Computed values

GeSi2 (space group P-3m1), +2% biaxial strain in the (0001) plane by r2SCAN => calculated band gap 0.69 eV
rutile IrO₂, -1% axial strain in the [001] direction by PET-OMAD-S (machine-learned potential) (remark: without LO-TO splitting) => highest zone-center phonon frequency 774 cm-1; vs experiment: unstrained IrO2 (rutile, P42/mnm): highest zone-centre phonon 752 cm⁻¹ (A1g, highest of Raman-active modes only, Raman scattering)
InGa₄AsSb₄ (space group #160), biaxially strained by +1% in the (112̄0) plane by PBE => lattice constant a 4.418 Å, lattice constant c 54.45 Å, density 5.213 g/cm³, mean distance to the nearest neighbour 2.665 Å, shortest distance from Ga to its first shell of neighbours 2.514 Å, longest distance from Ga to its first shell of neighbours 2.714 Å
Th₂CeO₆ (space group #71) by r2SCAN => longest distance from Ce to its first shell of neighbours 2.390 Å
Mo₄SSe₅Te₂ (space group #6), -0.75% axial strain in the [010] direction by LDA => hole mass (harmonic mean over directions) 1.063 m_e
BaSe (space group #225), fixed PbSe cell by HSE06@PBE => calculated band gap 2.28 eV; vs experiment: unstrained BaSe (cubic): band gap 3.6 eV (70 K, direct)
orthorhombic NiSi (space group #62), biaxially strained by -1% in the (001) plane by r2SCAN => volume 11.8 Å³/atom; vs experiment: unstrained NiSi (Pnma): volume 12.10 Å³/atom (diffraction)
Ge3Si (space group P-4m2) by PBEsol => bulk modulus 74 GPa
TiNbRh₄ (space group #216) by PBEsol => volume 15.1 Å³/atom
Ag₂PbSnTe₄ (space group #82) by PET-OMAD-S (machine-learned potential) => elastic constant C11 40.83 GPa, elastic constant C12 33.82 GPa, elastic constant C13 34.71 GPa, elastic constant C33 47.59 GPa, elastic constant C44 -7.82 GPa
YScAl₂N₄ (space group #25) by PBEsol => lowest optical phonon at the zone centre (negative if imaginary) -169.8 cm⁻¹
Nb2TiCrN4 (space group P2/m) by PET-OMat-S (machine-learned potential) => volume 10.1 Å³/atom
rock salt HfC by PBEsol => bulk modulus 256 GPa; vs experiment: bulk modulus 241 GPa (298 K)
LiAs (space group #123) by vdW-DF => calculated band gap 0.00 eV
Ta2Mo (space group P-3m1) by rSCAN => density of states within about 0.2 eV of the Fermi level 0.925 states/eV per atom, mean Fermi velocity 4.677 10⁵ m/s
MgSc₆HfO₁₂ (space group #5), -1.5% (001) biaxial strain, out-of-plane dimension fixed by PW91 => hole mass (harmonic mean over directions) 2.857 m_e
alpha-GeTe by PBEsol => calculated band gap 0.40 eV; vs experiment: band gap 0.6 eV (distorted rock salt)
cubic SrTiO₃, fixed CaTiO₃ cell by r2SCAN => calculated band gap 2.36 eV; vs experiment: unstrained SrTiO3 (Pm-3m): band gap 3.2 eV (298 K)
TiSiO₄ (space group #3) by r2SCAN (remark: doubtful: it includes the strain energy of another functional's geometry) => formation energy -3.04 eV/atom
BaZnF2Cl2 (space group R-3m) by PBEsol (remark: without LO-TO splitting) => highest zone-center phonon frequency 427 cm-1
LaCuSTe (space group #14) by PBE+D3 => volume 23.4 Å³/atom; vs experiment: volume 23.46 Å³/atom (153 K, diffraction)
Zn₂NiH₄ (space group #65) by r2SCAN => formation energy 0.15 eV/atom
NaNbSeS (space group #187), -1.5% axial strain in the [0001] direction by HSE06 (remark: doubtful: the step to a band edge, which was taken from another method's bands, may not hold here) => calculated band gap 1.12 eV
Hg6SSe4Te (space group P3m1) by PBE => lowest optical phonon at the zone centre (negative if imaginary) 15.20 cm⁻¹
In₃AlP₂As₂ (space group #160) by PET-OMat-S (machine-learned potential) => formation energy -0.28 eV/atom
PbGe₂Si₃N₈ (space group #6) by PBE => calculated band gap 1.39 eV
K₂Na₂OCl₂ (space group #139) by PBE => calculated band gap 1.10 eV
Na₂CoSnO₄ (space group #12) by r2SCAN => shortest distance from Co to its first shell of neighbours 2.118 Å, longest distance from Co to its first shell of neighbours 2.215 Å
Ni₃TlO₄ (space group #87) by r2SCAN => net magnetic moment 0.00 μB/atom
NaCl-type SnS by r2SCAN => density 5.132 g/cm³, mean distance to the nearest neighbour 2.900 Å, lattice constant a 5.800 Å, mean distance from the S site to its 6 nearest neighbours 2.900 Å; vs experiment: a = 5.8 Å (NaCl type, 298 K); SnS (orthorhombic, Pnma): density 5.22 g/cm³ (298 K)
SiGe (space group #44) by optB88-vdW => formation energy 0.03 eV/atom
AlB2-type CaSi2 (space group P6/mmm) by PBEsol => volume 19.8 Å³/atom; vs experiment: CaSi2 (P-3m1): volume 22.25 Å³/atom (diffraction)